Simulation summary

Crystal & Symmetry & System & Theory & Result & measured \\
\hline
MgZn3Ti2O8 & C2/m & - & at 0 K, the Pockels tensor & largest clamped Pockels coefficient r 0.00 pm/V; largest clamped n³r over the permittivity along the field 0.00 pm/V; clamped n³r in the best direction 0.0 pm/V & - \\
NaVMoO6 & P3 & NSP calculation & r2SCAN & density 3.84 g/cm³; cohesive energy 5.45 eV/atom & - \\
AgMoO2(AsO4) & P21/c & - & DD-r2SCANH with spin-orbit coupling & excess of the least direct gap over the band gap by DD-r2SCANH 0.07 eV & - \\
BiSBr & Pmmn & NSP calculation & r2SCAN+rVV10 & volume 30.3 Å³ per atom & BiSBr (Pnma): volume 26.00 Å³/atom (diffraction) \\
LaThN2I & I4mm & temperature: 300 & Boltzmann equation in PET-MAD, on a structure that the potential relaxed and DFT didn't & mean lattice thermal conductivity at 300 K by the Boltzmann equation in a learned potential 7.76 W/(m K); lattice thermal conductivity in its best direction at 300 K by the Boltzmann equation in a learned potential 10.80 W/(m K); lattice thermal conductivity in its worst direction at 300 K by the Boltzmann equation in a learned potential 1.68 W/(m K); ratio of the best direction's lattice thermal conductivity to the worst's at 300 K by the Boltzmann equation in a learned potential 6.43; mean lattice thermal conductivity with one isotope of each element at 300 K by the Boltzmann equation in a learned potential 7.76 W/(m K); mean width of the phonons, as a share of their frequency, at 300 K by the Boltzmann equation in a learned potential 1.3 % & - \\
BaFe4Sb12 & Im-3 & - & r2SCAN & largest atomic moment 1.48 μB; magnetisation 0.00 T; size of the spin polarisation at Fermi level 0.0 %; lead of parallel spins over the best other order -44 meV per magnetic atom & - \\
Na2LiI5 & C2/m & - & r2SCAN+rVV10 & formation energy -1.05 eV per atom & - \\
Cd2PCl & I-42d & - & r2SCAN & electronic permittivity by r2SCAN 5.64 & - \\
MgPo & P63mc & - & HSE06 & volume 36.9 Å³ per atom & - \\
Li2RhAs & F-43m & - & PBEsol & logarithmic mean energy of the phonons that couple 9.2 meV; London penetration depth without defects 46 nm; coherence length without defects 46 nm; spread of the superconducting gap over the Fermi surface 28 %; product of λ and the phonons' mean square energy 267 meV² & - \\
YPaH6 & Pm-3 & - & r2SCAN & magnetic moment 0.18 μB per atom & - \\
Bi4Ti3O12 & Cc & - & r2SCAN & theoretical band gap 2.76 eV & Bi4Ti3O12 (phase not stated): band gap 3.1 eV \\
HgI4 & C222 & - & r2SCAN+rVV10 & density 5.35 g/cm³; energy above competing phases 85 meV/atom; cohesive energy 1.43 eV/atom; states at Fermi level 0.17 per eV per atom & - \\
CoNiBe3 & Cmcm & - & r2SCAN & volume 8.4 Å³ per atom & - \\
TiP-type ZrAs & P63/mmc & - & r2SCAN & lowest plasma frequency of any direction 2.33 eV; highest plasma frequency of any direction 3.22 eV; root-mean-square Fermi velocity 4.43 10⁵ m/s; resistivity times mean free path 27.2 10⁻¹⁶ Ω m²; resistivity times mean free path, along the best axis 23.7 10⁻¹⁶ Ω m²; resistivity times mean free path, along the worst axis 38.5 10⁻¹⁶ Ω m² & - \\
LiMgCd3P3 & Cm & - & a fit to the RPA's screening (on r2SCAN's bands) & inverse range of the screening 1.20 Å⁻¹ & - \\